PET-MAD-S 1.6 (machine-learned potential) run on rutile-type PdF2, initial symmetry Pnnm finished: formation enthalpy = -1.25 eV per atom [experimental value: formation enthalpy = -495 kJ/mol, or -1.71 eV per atom (at 298 K, by solution calorimetry)]
r2SCAN run on W2Ru5Al (space group Amm2) finished: mean density of states in a window of roughly ±0.2 eV centred on EF = 0.750 states/eV per atom, Voigt–Reuss–Hill shear modulus = 99.16 GPa, isotropic Young's modulus in the Voigt–Reuss–Hill (VRH) scheme = 267.9 GPa, Hill-averaged Poisson ratio = 0.351, longitudinal acoustic velocity (polycrystalline average) = 5.713 km/s, aggregate shear-wave velocity VS = 2.739 km/s
MACE-MPA-0 (machine-learned potential) run on KAg2AsO4 (space group I222) finished: incompressibility = 47 GPa
PBEsol run on Ca2MnO3 (space group Immm), +3.6% uniaxial deformation along [010] finished: theoretical band gap Eg = 1.39 eV
PBEsol run on CsSnPBr6 (space group P312) (remark: without LO-TO splitting) finished: top zone-centre optical mode = 246 cm^-1
HSE06 run on BaPbCl4 (space group P4/mmm) finished: a-axis lattice constant = 5.069 Å, c-axis length = 7.194 Å, volumetric mass density = 4.370 g cm⁻³, mean nearest-neighbor separation = 3.080 Å
PBEsol run on Au2Ag6Bi (space group Immm) (remark: without LO-TO splitting) finished: top zone-centre optical mode = 166 cm^-1
r2SCAN run on MnNi3Pt (space group I4mm), using the MnNi3Co cell parameters finished: mean density of states in a window of roughly ±0.2 eV centred on EF = 0.729 states/eV per atom, spin polarization ratio near the Fermi energy = -61.67 %, largest atomic spin magnetic moment = 3.632 μ_B
rev-vdW-DF2 run on LiGaSe2 (space group P4/nmm), Pccm site ordering, fraction of unlike pairs = 0% finished: V/N = 19.9 Å³ per atom [experimental value: LiGaSe2 (Pna21): volume = 22.98 Å³/atom (diffraction)]
LDA run on WRh3 (space group I4/mmm) finished: mean density of states in a window of roughly ±0.2 eV centred on EF = 0.709 states/eV per atom
PET-OMat-S (machine-learned potential) run on La2Ni17 (space group R-3m) finished: V/N = 12.9 Å³ per atom
PBEsol run on TlMnF3 (space group Pm-3m), -1% uniaxial strain along [001] finished: volumetric mass density = 7.081 g cm⁻³, mean nearest-neighbor separation = 2.270 Å, shortest Tl–X distance (X in the first shell) = 2.965 Å, distance from Tl to its farthest first-shell neighbor = 2.984 Å, average lateral strain = 0.325 % [experimental value: unstrained TlMnF3 (cubic perovskite, Pm-3m): density = 6.79 g/cm³]
rev-vdW-DF2 run on NbSn3S2Se6 (space group P2/m) finished: formation enthalpy = -0.47 eV per atom
PBEsol run on orthorhombic WB, +2.4% equibiaxial strain in (001) finished: mean density of states in a window of roughly ±0.2 eV centred on EF = 0.441 states/eV per atom, mean magnitude of the group velocity on the Fermi surface = 6.410 10⁵ m/s, strain energy Es = 20.24 meV/atom, mean biaxial stress (tension positive) = 12.73 GPa
evGW0@PBEsol run on TiSn2O6 (space group P-31m), using the ZrSn2O6 cell parameters finished: theoretical band gap Eg = 3.90 eV
revTPSS run on Y6ScGaN8 (space group P2/m) finished: theoretical direct band gap = 0.307 eV
PBEsol run on Ba2CoAu (space group R3m) (remark: doubtful) finished: mean magnitude of the group velocity on the Fermi surface = 2.193 10⁵ m/s
PBEsol run on In5P3Sb2 (space group Imm2) finished: V/N = 28.8 Å³ per atom
r2SCAN+rVV10 run on In3AlSb4 (space group Pmm2) (remark: doubtful: it includes the strain energy of another functional's geometry) finished: energy difference ΔE with respect to the I-42m ordered configuration = 2.804 meV/atom
PBEsol run on B27-TiB, under uniaxial strain of +4.5% in the [100] direction, other dimensions fixed finished: theoretical band gap Eg = 0.00 eV [experimental value: unstrained TiB (Pnma): band gap = 0 eV (a metal, no gap)]
AM05 run on TiW3C2N2 (space group P3m1), using the CrW3C2N2 cell parameters finished: net spin moment = 0.00 μB per atom
PBEsol run on CuAlW2O8 (space group P-3m1) finished: formation enthalpy = -2.03 eV per atom
PBEsol+DMFT run on Mo2C (space group P-31m) finished: largest persistent d-electron local moment in the paramagnet = 0.063 μ_B, maximum short-time (τ = 0) d-shell moment = 1.747 μ_B, mass enhancement factor = 1.105
r2SCAN run on Li4MnNiGe2S8 (space group Amm2) finished: largest atomic spin magnetic moment = 4.199 μ_B
PBEsol run on Tl2BaPtO4 (space group I-4m2), using the K2BaPtO4 cell parameters (remark: doubtful: a missing or small moment may come from starting with too little spin, or none) finished: mean density of states in a window of roughly ±0.2 eV centred on EF = 1.189 states/eV per atom
r2SCAN+SOC run on Ta3VCo2 (space group Fmm2), +0.5% uniaxial deformation along [001] finished: mean density of states in a window of roughly ±0.2 eV centred on EF = 0.892 states/eV per atom
r2SCAN run on Sn2Ge3Se2Te3 (space group Imm2), +3% uniaxial strain along [001] finished: V/N = 28.8 Å³ per atom
r2SCAN run on Ba2IrRhBi2F2 (space group P-4m2) finished: V/N = 23.5 Å³ per atom
r2SCAN run on YAg2Ga2 (space group I4/mmm) finished: formation enthalpy = -0.28 eV per atom
HSE06 run on Ag2CdSnSTe3 (space group Cc) finished: V/N = 31.5 Å³ per atom
AM05 run on Ca5MgTe5S (space group Cm) (remark: doubtful: it includes the strain energy of another functional's geometry) finished: formation enthalpy = -1.59 eV per atom
MACE-MPA-0 (machine-learned potential) run on Mn2Pb (space group P-62m) finished: lowest ω_opt(Γ) (< 0 if imaginary) = 23.52 cm^-1